DFT results

## SnMgN2 (space group I-42d)
HSE06 results
theoretical least direct gap: 2.18 eV
measured: SnMgN2 (alloy, Fm-3m): band gap = 2.3 eV

## Sn7Ir5 (space group I4mm)
the RPA on formation and cohesion (on r2SCAN's orbitals) results
cohesive energy by the RPA: 5.30 eV per atom

## SnBi12O20 (space group I23)
r2SCAN results
bulk modulus: 60 GPa

## PtY2La (space group Pnma), NSP calculation
r2SCAN results
shear modulus: 18.3 GPa
Young's modulus: 48.9 GPa

## Sc5SbTe5 (space group C2/m)
derived from VASP (r2SCAN) and from the RPA on formation and cohesion (on r2SCAN's orbitals) results
excess of the RPA's formation energy over the functional's: 0.054 eV per atom

## MgLiSbO4 (space group Imma)
r2SCAN+rVV10 results
shear modulus: 66 GPa
Young's modulus: 164 GPa

## Na3SbO4 (space group P2/c)
r2SCAN results
volume: 12 Å³/atom
measured: volume = 12.21 Å³/atom (diffraction)

## IrFe5 (space group P-62m), double counting: fixed, bands: pbesol, kelvin: 600
PBEsol+DMFT at 600 K with a fixed double counting results
magnetic ions' share of the states at the poorer edge of the gap by DMFT, taken as 0 if there is no gap or a wide band sets it: 0.00 %
mean lasting moment of the Fe atoms by DMFT: 1.72 μB

## Ti3Si (space group P63/mmc), (20-21) surface
r2SCAN results
work function: 4.1 eV

## Na2Sb2C2O4F6 (space group C2/c)
r2SCAN results
bulk modulus: 28 GPa

## Mg2BaO3 (space group Cmc21)
AFQMC on cohesion (with the RPA's size correction) results
cohesive energy by AFQMC: 5.07 eV per atom
share of the cohesive energy that comes from correlation: 33 %

## Na2Sb4O7 (space group C2/c)
HSE06 results
theoretical band gap: 4.0 eV

## AgRhS2O8 (space group C2/m)
r2SCAN+rVV10 results
volume: 12 Å³/atom

## MoTeSe (space group P-3m1), light: 520, lifetime: 1, gap: G0W0, bands: semilocal
G0W0 from r2SCAN, with r2SCAN's spin-orbit correction results
theoretical band gap in the cell: 0.86 eV

## Li4Al3Cr3Sb2O16 (space group Cm)
PBEsol+DMFT at 600 K results
magnetic ions' share of the states at the poorer edge of the gap by DMFT, taken as 0 if there is no gap or a wide band sets it: 59 %

## ZnLiN (space group F-43m), (110) surface plane
r2SCAN results
ionization potential: 3.6 eV

## ThCr2Si2-type Co2SrSi2
r2SCAN results
shear modulus: 68 GPa
Young's modulus: 160 GPa

## wurtz-stannite CdCu2SiS4
r2SCAN+rVV10 results
density: 4.35 g/cm³
energy above competing phases: -16 meV/atom
cohesive energy: 3.98 eV/atom
measured: density = 4.258 g/cm³ (wurtz-stannite, 300 K, X-ray)

## VO2(B) (space group C2/m)
r2SCAN results
shear modulus: 65 GPa
Young's modulus: 173 GPa

## CdSr2TeO6 (space group C2/m)
r2SCAN results
shear modulus: 39 GPa
Young's modulus: 107 GPa

## TlFeB2O6 (space group R-3)
HSE06 results
theoretical band gap: 3.4 eV

## Cs3Te22 (space group I4/m), (110) surface plane
r2SCAN results
surface energy: 0.1 J/m2

## Co3Si (space group P63/mmc), (20-21) surface plane, NSP calculation
PBEsol results
work function: 5.0 eV

## YInSe3 (space group R3m)
r2SCAN+rVV10 results
volume: 29 Å³/atom